DFT results

In experiments on unstrained Ti (P63/mmc), the volume is 17.66 Å³/atom (diffraction). MEAM (force field) predicts that hcp Ti (+3% (0001) biaxial strain) has an average volume per atom of 18.0 Å³/atom.
When Zn2SrSb2 (P-3m1) is measured, the volume is 27.06 Å³/atom (diffraction). PET-OMAD-S (machine-learned potential) gives Zn₂SrSb₂ (P3̄m1, #164) an average volume per atom of 26.3 Å³/atom.
PET-OMAD-S (machine-learned potential) gives Nb₂ZrC₃ (P3̄m1, #164) an average volume per atom of 11.5 Å³/atom.
AM05 predicts that ScAlN2 (R-3m) has an average volume per atom of 9.7 Å³/atom.
r²SCAN gives CdScGe (P6₃mc, #186) an average volume per atom of 19.7 Å³/atom.
GGA-PBEsol gives ScLiS₂ (R3̄m, #166) an average volume per atom of 17.3 Å³/atom.
GGA-PBEsol gives Al₂CuRu (P4/mmm, #123) an average volume per atom of 13.1 Å³/atom.
WC gives ordered Al₀.₅In₀.₅N (R3̄m, #166) an average volume per atom of 10.7 Å³/atom.
PET-MAD-S 1.6 (machine-learned potential) gives Sn₂Ni₃O₂ (R3̄m, #166) an average volume per atom of 14.5 Å³/atom.
In experiments on LiF (Fm-3m) at ambient pressure, the volume is 8.17 Å³/atom (diffraction). PET-OMAD-S (machine-learned potential) gives LiF (Fm-3m) (at 10 GPa) an average volume per atom of 7.2 Å³/atom.
GGA-PBE gives HfNiSi (F-43m) (at 8 GPa) an average volume per atom of 15.5 Å³/atom.
In the lab, La (Fm-3m) at ambient pressure shows a volume of 37.03 Å³/atom (diffraction). GGA-PBE gives hexagonal close-packed La (under 2 GPa pressure) an average volume per atom of 35.2 Å³/atom.
Experimentally, unstrained Ca3NSb (Pm-3m) has a volume of 22.87 Å³/atom (diffraction). PBE+D3 gives Ca₃NSb (Pm3̄m, #221) (uniaxial [001] strain of +2.4%) an average volume per atom of 22.8 Å³/atom.
PET-OMAD-S (machine-learned potential) predicts that ordered PbTe₀.₂₅S₀.₇₅ (Pm3̄m, #221) has an average volume per atom of 28.0 Å³/atom.
GGA-PBEsol predicts that ordered Sn₀.₅Si₀.₅O₂ (I4₁md, #109) has an average volume per atom of 10.0 Å³/atom.
GGA-PBEsol gives Al₂BAs₃ (P3m1, #156) an average volume per atom of 19.8 Å³/atom.
RPBE gives Zn₃Hf (Fm3̄m, #225) an average volume per atom of 16.8 Å³/atom.
Experimentally, MgCaC2O6 (R-3) at ambient pressure has a volume of 10.67 Å³/atom (297 K, diffraction). PET-MAD-S 1.6 (machine-learned potential) predicts that dolomite MgCaC₂O₆ (under 6 GPa pressure) has an average volume per atom of 10.1 Å³/atom.
PET-OMat-S (machine-learned potential) predicts that ordered AlAs₀.₅Sb₀.₅ (P4̄m2, #115) (uniaxial [001] strain of -1.2%) has an average volume per atom of 26.7 Å³/atom.
rSCAN gives ordered BeTe₀.₇₅S₀.₂₅ (P4̄3m, #215) an average volume per atom of 20.4 Å³/atom.
r²SCAN gives B₂NAs (P4̄m2, #115) (+2% (001) biaxial strain) an average volume per atom of 9.9 Å³/atom.
Stillinger-Weber (force field) gives ordered ZnS₀.₅Te₀.₅ (R3m, #160) (uniaxial [0001] strain of -0.5%) an average volume per atom of 24.2 Å³/atom.
GGA-PBEsol gives MgCdO2 (P4/mmm) an average volume per atom of 11.6 Å³/atom.
PET-OMat-S+D3(BJ) (machine-learned potential) predicts that Al₃P₂Sb (I4̄m2, #119) has an average volume per atom of 22.9 Å³/atom.
LDA predicts that Cs₂HF (P4/mmm, #123) has an average volume per atom of 25.6 Å³/atom.
In experiments on unstrained PdTe2 (P-3m1), the volume is 23.90 Å³/atom (113 K, diffraction). GGA-PBE predicts that 1T-PdTe₂ (uniaxial [112̄0] strain of -3%) has an average volume per atom of 25.1 Å³/atom.
GGA-PBEsol gives zinc blende AlP (-1.5% (001) biaxial strain) an average volume per atom of 20.1 Å³/atom.
LDA gives Mg₂BaSbAs (C2/m, #12) an average volume per atom of 28.1 Å³/atom.
Experiment gives MgB2 (P6/mmm) a volume of 9.68 Å³/atom (diffraction). PET-OMAD-S (machine-learned potential) gives AlB2-type MgB₂ (P6/mmm, #191) an average volume per atom of 9.5 Å³/atom.
PET-MAD-S 1.6 (machine-learned potential) gives AlScP₂ (P4̄m2, #115) an average volume per atom of 23.3 Å³/atom.
PET-OMAD-S (machine-learned potential) predicts that Zr₂VCN₂ (P3m1, #156) has an average volume per atom of 10.9 Å³/atom.
PET-MAD-S 1.6 (machine-learned potential) predicts that VHf₂CN₂ (P3m1, #156) has an average volume per atom of 10.9 Å³/atom.